VO2 (space group P4_2nm, No. 102) / GGA-PBE (remark: not the ground state) / volume: 10.1 Å³/atom [measured: VO2 (P21/c): volume = 9.84 Å³/atom (diffraction)]
In2GeSnO7 (space group Cm, No. 8) / GGA-PBEsol / mean distance from the Sn site to its 4 nearest neighbours: 1.973 Å
Ta2W3Ge2Si8 (space group Fmm2), +1% biaxial strain in the (001) plane / GGA-PBEsol / calculated band gap: 0.00 eV
GeSe, isolated sheet, +2% in-plane biaxial strain / GGA-PBEsol / ionization potential: 4.60 eV